SnSi2Se6 (#15) was studied in DFT (PBEsol), where its volume equals 27 Å3/atom.
Within r2SCAN+rVV10, the N_O defect in a sheet of CdPb2O2I2 (1 in 10) is found to have an electron affinity (EA) of 5.1 eV.
The neutral Va_Si defect (next to 3 Ge, 4 Mo, 2 Si and 1 V) in Mo3VGe5Si3 (#6) (24-atom cell, from the pure elements) was studied in DFT (PBEsol), where its defect formation energy equals 3.9 eV.
Within DFT (PBEsol), the Rh_Pt defect in L12 Pt3Fe (#221) (1 in 24) (remark: not the ground state) is found to have a lattice parameter a of 3.853 Å, a mean dopant–neighbour distance over the 12 closest atoms of 2.707 Å and a ΔV_atom/V_atom of -0.357 %.
Within r2SCAN meta-GGA, the (010) face of GaAuS2 (#9) (8.4 Å film) is found to have a VBM depth below vacuum of 5.9 eV.
Within DFT (PBEsol), Pb3CdS2Se2 (R-3m) (remark: without LO-TO splitting) is found to have a highest phonon wavenumber at q = 0 (without LO–TO splitting) of 230 1/cm.
Li2SrGeS4 (I-42m) was studied in DFT (PBEsol), where its volume equals 20 Å3/atom. In the lab, it shows a volume of 20.73 Å³/atom (293 K, diffraction).
The Al_Zn defect (site 4 of 4) in Zn4STe3 (#8) (12.5% Al) was studied in r2SCAN meta-GGA, where its lattice parameter a equals 13.81 Å, its b equals 4.277 Å, its c-axis lattice parameter equals 7.338 Å, its mean dopant–neighbour distance over the 4 closest atoms equals 2.584 Å and its ΔV_atom/V_atom equals 2.106 %.
Within DFT (PBEsol), Ba2SrSi3O9 (R-3m) is found to have a ΔEf of -2.8 eV atom⁻¹.
A neutral Cr vacancy in TaWCr4 (F-43m) (24-atom cell, from the pure elements) was studied in r2SCAN meta-GGA, where its defect formation energy equals 2.1 eV.
Within rev-vdW-DF2, a 2D sheet of InTl5S4 (#12) (2 layers) is found to have a VBM depth below vacuum of 4.7 eV.
The (001) face of LaCoO3 (lanthanum cobaltate) (#62) (10.8 Å film) was studied in HISS, where its net magnetic moment μ equals 0.4 μB per atom.
A 2D sheet of MoNb2S6 was studied in r2SCAN meta-GGA, where its ΔEf equals -1.1 eV atom⁻¹.
SnSi3C (R3m) was studied in PET-OMat-S (machine-learned potential), where its C44 equals 38.26 GPa, its Voigt-Reuss-Hill Poisson ratio ν_VRH equals 0.284, its Vickers hardness (empirical model) equals 6.356 GPa, its polycrystalline longitudinal elastic wave velocity vl equals 6.053 km s⁻¹, its S-wave velocity of the polycrystalline material equals 3.323 km s⁻¹ and its Debye temperature derived from elastic moduli equals 415.3 K.
Cd4AlZn7S12 (Cm) (close pair) was studied in r2SCAN meta-GGA (remark: doubtful: the reference from which the result counts may be unsound), where its defect pairing energy (negative when pairing is favourable) equals 0.199 eV.
The (11-20) face of Ni5PtCo (#160) (3.8 Å film) was studied in DFT (PBEsol), where its specific surface energy equals 2.5 J/m2.